| formula | space group | experimental value | method | atomic volume [Å3/atom] |
|---|---|---|---|---|
| Si₂Se₃ | Cm, #8 | - | r2SCAN+rVV10 | 30.7 |
| HfBiYO₅ | Pbca, #61 | - | r2SCAN+rVV10 | 14.2 |
| MnNiZn2Ge2 | P-4m2 | - | r²SCAN | 14.6 |
| MoTiCrO₆ | P4̄2₁m, #113 | - | r2SCAN+U | 10.6 |
| LiSbO3 | Pnna | volume 10.78 Å³/atom (diffraction) | r²SCAN | 10.8 |
| NbCrYO₇ | P1̄, #2 | - | r2SCAN+rVV10 | 12.6 |
| Mn₃Ba₄O₁₀ | Cmce, #64 | - | r²SCAN | 14.0 |
| Gd2TaO5 | P63/mmc | - | r²SCAN | 15.4 |
| Te2SO3 | P21 | - | r2SCAN+rVV10 | 19.1 |
| AgScMoO5 | I4/mmm | - | r²SCAN | 17.4 |
| Au₄TiLa₂O₂ | Cmcm, #63 | - | r²SCAN | 19.2 |
| Ca4Nd4Cu3Al2O16 | I4/mmm | - | r²SCAN | 12.0 |
| Ru₂SrO₄ | P2₁/m, #11 | - | r²SCAN | 13.0 |
| Al2MoO6 | R3 | - | r²SCAN | 10.3 |
| Zn3NiS5 | Cm | - | r2SCAN+rVV10 | 18.4 |
| SrSn2Se5 | C2/c | - | r²SCAN | 28.6 |
| MnFe₃O₁₀P₂ | P1̄, #2 | - | r2SCAN+U | 10.9 |
| RhBa₃Se₅ | P4/mbm, #127 | - | r²SCAN | 30.0 |
| wurtzite CdTe | P6₃mc, #186 | CdTe (F-43m): volume 34.01 Å³/atom (diffraction) | HSEsol | 34.0 |
| SiO | I4/mcm, #140 | - | r²SCAN | 17.5 |
| PtHfGe | Pnma, #62 | - | PBEsol | 16.5 |
| In₄As₂Se₃ | P1, #1 | - | r2SCAN+rVV10 | 28.5 |
| Co₂MoTiGe₂ | P4̄m2, #115 | - | r2SCAN+rVV10 | 14.4 |
| BeLiP | P4/nmm, #129 | volume 13.15 Å³/atom (diffraction) | r²SCAN | 13.0 |
| Ni2AlZr2N5 | Pm | - | r²SCAN | 13.5 |
| Mg₄La₃Sb₅O₂₁ | C2, #5 | - | r²SCAN | 12.6 |
| Ba₂O₃ | P4/nmm, #129 | - | r²SCAN | 18.5 |
| BeZnMgS₃ | P2₁, #4 | - | r2SCAN+rVV10 | 18.5 |
| SnSi | F-43m | - | r²SCAN | 27.2 |
| WRuO₆ | P4/m, #83 | - | r2SCAN+rVV10 | 12.6 |
| NbMoSn2 | P-3m1 | - | r²SCAN | 25.6 |
| Au₃₆Cs₃₅ | Pmm2, #25 | - | r²SCAN | 40.5 |